DFT results

Q: What does rev-vdW-DF2 give for rhombohedral cadmium dichloride in R3̄m (remark: doubtful)?
A: The orientationally averaged effective hole mass (harmonic average) is 1.282 m₀.

Task: estimate the DFT (PBEsol) result for tetragonal Ga₃Ir in P4₂/mnm.
Answer: E_form -0.3 eV/atom
In experiments on it, the formation enthalpy is -165 kJ/mol (298 K, direct synthesis calorimetry).